Calculated properties

[DFT-PBE] HfZrCN in R3m, biaxial ε∥ = -1%, (0001) plane (remark: doubtful: the k-mesh, or the interpolation on it, may be too coarse): density of states within about 0.2 eV of the Fermi level = 0.244 states/eV per atom, mean Fermi velocity = 8.357 10⁵ m/s
[SevenNet-0 (machine-learned potential)] Sn3Zr2TiO9 in Amm2: volume = 14.5 Å³ per atom
[DFT-PBEsol] Cs2PdAuF6 in Fm-3m: density of states within about 0.2 eV of the Fermi level = 0.316 states/eV per atom
[DFT (LDA)] rutile SnO2: volume = 11.7 Å³ per atom [measured: volume = 11.92 Å³/atom (diffraction)]
[DFT-PBEsol] CdTe in P6422, +1% uniaxial strain along [0001]: volume = 30.5 Å³ per atom [measured: unstrained CdTe (F-43m): volume = 34.01 Å³/atom (diffraction)]
[DFT-PBE] h-ScN in P63/mmc, initially wurtzite: transverse speed of sound in a polycrystal = 4.401 km/s, elastic Debye temperature = 614.2 K [measured: ScN (Fm-3m): Debye temperature = 721 K]
[DFT-PBEsol] Co2ZrSi6 in P-3m1: density = 4.849 g/cm³, mean distance to the nearest neighbour = 2.322 Å, lattice constant a = 3.662 Å, lattice constant c = 11.14 Å, mean distance from the Zr site to its 8 nearest neighbours = 2.803 Å
[PBE+D3(BJ)] GaB3N3As in Pmm2: density = 3.302 g/cm³, mean distance to the nearest neighbour = 1.498 Å, lattice constant a = 2.732 Å, lattice constant b = 6.278 Å, lattice constant c = 6.424 Å, mean distance from the Ga site to its 2 nearest neighbours = 1.830 Å
[GFN1-xTB (tight binding)] W2MoS3Se3 in Cm, biaxial ε∥ = -1.6%, (001) plane: volume = 17.5 Å³ per atom
[DFT-PBEsol] Mg5Zn2O7 in C2/m, ε_[010] = +4.5%, uniaxial: static permittivity = 19.5
[DFT-PBE] Ta5Ge3 in I4/mcm, biaxial ε∥ = -1%, (001) plane: volume = 16.6 Å³ per atom
[PET-OMat-S (machine-learned potential)] HfV3O8 in P2/m: bulk modulus = 217 GPa
[PET-OMat-S (machine-learned potential)] CoNi4Si10 in Immm (remark: without LO-TO splitting): top optical phonon = 394 cm⁻¹
[DFT-PBE] TiSi2O6 in C2, biaxial ε∥ = +0.75%, (001) plane: hole mass (harmonic mean over directions) = 2.774 m_e, energy relative to the unstrained cell = 0.141 meV/atom, mean in-plane stress, positive in tension = 0.505 GPa
[PET-OMat-S (machine-learned potential)] Zr2Co2In in P4/mbm: energy of formation = -0.37 eV per atom
[PET-OMat-S (machine-learned potential)] Fe3Pt2Mn3 in P-4m2 (remark: not the ground state): bulk modulus = 111 GPa
[PET-OMAD-S (machine-learned potential)] CaZrGe2Si2 in Imm2 (remark: without LO-TO splitting): top optical phonon = 405 cm⁻¹
[DFT-PBE] TiVO4 in Cmmm: lattice constant a = 6.518 Å, lattice constant b = 6.578 Å, lattice constant c = 2.906 Å, density = 4.340 g/cm³, mean distance to the nearest neighbour = 1.937 Å, shortest distance from Ti to its first shell of neighbours = 1.945 Å
[DFT-PBEsol] Sc2GaAl2Sb5 in P1, Cm configuration, 42% heteroatomic pairs: volume = 31.2 Å³ per atom
[SevenNet-0 (machine-learned potential)] Ti2AlN MAX phase, biaxial ε∥ = -0.5%, (10-10) plane: volume = 13.2 Å³ per atom
[SevenNet-l3i5 (machine-learned potential)] wurtzite AlSb: volume = 30.3 Å³ per atom [measured: AlSb (F-43m): volume = 28.86 Å³/atom (diffraction)]
[DFT-PBE] HfZrO4 in Pc: volume = 11.9 Å³ per atom
[DFT-PBE] rock salt TiN in Fm-3m: elastic constant C44 = 165.4 GPa [measured: C44 = 170 GPa (cubic)]
[DFT-PBEsol] CoNi2Cu2 in R3m, biaxial ε∥ = -1.5%, (0001) plane: density of states within about 0.2 eV of the Fermi level = 0.924 states/eV per atom, spin polarisation near the Fermi level = -51.06 %, largest spin moment on one atom = 1.601 μB, energy relative to the unstrained cell = 6.736 meV/atom, mean in-plane stress, positive in tension = -7.061 GPa